Crystal; Symmetry; System; Theory; Remark; Result; expt.
KMgScN2; P-4m2, #115; neutral magnesium-site vacancy (VMg), periodic cell with 40 atoms; r2SCANh; -; "calculated largest energy gap near the Fermi level 1.457 eV; calculated electronic gap between occupied and empty levels 0.000 eV; net magnetic moment of the simulation cell (spin only) 2 μ_B; max. atomic spin moment ms 0.333 μ_B"; -
Ta4NbVC2N4; P3m1, #156; -; DFT-PBEsol; doubtful: it includes the strain energy of another functional's geometry; enthalpy of mixing ΔH_mix from the P3m1 end members Ta2NbCN2 and Ta2VCN2 4.820 meV per atom; -
Al2TaNbN4O2; P1; C substituting for N (site 3 of 4), 1 in 12; DFT-PBE; -; "net magnetic moment of the simulation cell (spin only) 1 μ_B; max. atomic spin moment ms 0.295 μ_B"; -
TaNbO5; Pm, #6; chlorine substituting for oxygen (ClO) (next to 2 Ta), 1 in every 20 substituted; vdW-DF2; doubtful: it includes the strain energy of another functional's geometry; substitution energy E_sub 3.4 eV; -
KNaLi2Te2; Pmma; -; DFT-PBEsol; -; "lattice parameter a 6.556 angstrom; unit-cell parameter b 6.587 angstrom; cell parameter along the c axis 7.489 angstrom; crystal density 3.401 g/cm^3; mean distance to the closest neighbouring atom 2.983 angstrom; shortest interatomic distance 2.791 angstrom"; -
ordered Sn0.5Ge0.5Se0.5Te0.5; R3m, #160; -; DFT-PBEsol; -; formation energy from the elements -0.3 eV/atom; -
ordered W0.75Mo0.25S2; Cm, #8; two-dimensional crystal, 1L; PBE+D3(BJ); -; energy of cleavage 0.5 J/m^2; -
monoclinic InSe; C2/m; -; PBE+D3(BJ); -; calculated VBM–CBM gap 0.5 eV; InSe (layered bulk crystal, polytype not specified, R3m): band gap = 1.35 eV (optical transmission)
Sb2Te3; -; two-dimensional crystal, at an in-plane biaxial strain of -2%; DFT-PBEsol; -; "calculated largest energy gap near the Fermi level 0.753 eV; calculated electronic gap between occupied and empty levels 0.753 eV"; -
InGaZnO4; R3m, #160; antimony substituting for zinc (SbZn), 1 in every 4 substituted; DFT-PBE; -; "calculated largest energy gap near the Fermi level 0.788 eV; calculated electronic gap between occupied and empty levels 0.000 eV"; undoped InGaZnO4 (phase not stated): band gap = 3.4 eV
chalcopyrite LiGaTe2; I-42d, #122; -; DFT-PBEsol; doubtful; average volume per atom 29 Å³/atom; -
ZrSnO4; P21/c, #14; -; PET-OMAD-S (machine-learned potential); -; "modulus of rigidity (Hill average) 91.78 GPa; polycrystalline Young's modulus (Hill) 241.7 GPa; Hill-averaged Poisson ratio 0.317; longitudinal acoustic velocity (polycrystalline average) 7.162 km s⁻¹; transverse acoustic velocity vT in polycrystalline form 3.710 km s⁻¹; Debye temperature (elastic) 549.8 K"; -
ordered InSb0.5As0.5; P-4m2, #115; (100)-oriented surface, 11.4 Å thin film; DFT-PBE; -; EA 4.2 eV; -
TaW; Cmme, #67; (010)-oriented surface, 11.5 Å thin film; r2SCAN+rVV10; doubtful: it includes the strain energy of another functional's geometry; E_surf 3.3 J/m^2; -
zircon TbVO4; -; -; MS2; -; net spin moment 1.0 μ_B/atom; -
wurtzite ZnO; P63mc; neutral O vacancy, 36-atom cell, O-rich; DFT (LDA); doubtful: it includes the strain energy of another functional's geometry; formation enthalpy 4.7 eV; -
ordered Sc0.5In0.5N; Pmmn, #59; -; DFT-PBE; -; calculated VBM–CBM gap 1.6 eV; -
CoFe; Cmmm; (100) surface, 5.6 Å film; DFT-PBE; -; workfunction 4.1 eV; -
ScAl2N3; P-3m1, #164; oxygen substituting for nitrogen (ON) (next to 1 Al and 4 Sc), 1 in every 18 substituted; BLYP; doubtful: the moment doesn't fit the electron count, so bands are partly filled on this k-mesh; "net magnetic moment of the simulation cell (spin only) 0.749 μ_B; max. atomic spin moment ms 0.107 μ_B"; -
RbTlO; P4/nmm; (100) surface, 7.6 Å film; HSE06@PBE; -; ionisation energy 4.1 eV; -
P; Cmce, #64; substitutional arsenic dopant (AsP), 1 in every 24 substituted; PBE+D3(BJ); -; "lattice parameter a 3.332 angstrom; unit-cell parameter b 10.23 angstrom; cell parameter along the c axis 4.198 angstrom; average bond length at the dopant site (3 nearest neighbors) 2.366 angstrom; per-atom volume change ΔV/V0 1.205 %"; -
GeSiN2O; Cm, #8; (010)-oriented surface, 7.5 Å thin film; HSE03; -; calculated VBM–CBM gap 2.5 eV; -
Pb3Sn2Se2Te3; Imm2; -; PET-OMat-S (machine-learned potential); -; formation energy from the elements -0.4 eV/atom; -
Ge; -; (001)-oriented surface, H-terminated 7.2 Å slab; DFT-PBE; -; EA 3.6 eV; -
Ag2CuSn; Pmn21, #31; (100)-oriented surface, 4.6 Å thin film; DFT-r2SCAN; -; workfunction 4.5 eV; -
Zr2InC MAX phase; P63/mmc; Zn substituting for In, 25% Zn; DFT-r2SCAN; -; electronic density of states near the Fermi level (within about 0.4 eV) 0.411 states/eV per atom; -
ordered Al0.25Ga0.75H3; R-3m, #166; -; DFT-r2SCAN; -; enthalpy of mixing ΔH_mix from the Fd-3m end members AlH3 and GaH3 9.924 meV per atom; -
beta-Ge3N4; -; (0001)-oriented surface, 4.7 Å thin film; WC; doubtful: it includes the strain energy of another functional's geometry; E_surf 2.1 J/m^2; -
Hf2CuAl3; Cm, #8; neutral aluminum-site vacancy (VAl) (next to 2 Al and 1 Cu), vs. pure elements, 36 atoms/cell; PET-OMat-S (machine-learned potential); -; formation enthalpy 2.1 eV; -
Ga2SeS; R3m; Cl substituting for S (site 1 of 2), 1 in 8; DFT-HSE06; -; "calculated largest energy gap near the Fermi level 0.606 eV; calculated electronic gap between occupied and empty levels 0.000 eV"; -
Ta2O5; Cmmm, #65; phosphorus substituting for oxygen (PO) (site 1 of 3), with 10% phosphorus; HSE03; doubtful; "net magnetic moment of the simulation cell (spin only) 0.111 μ_B; max. atomic spin moment ms 0.032 μ_B"; -
CSi2N4; P21/m, #11; -; DFT-PBEsol; -; calculated VBM–CBM gap 2.0 eV; -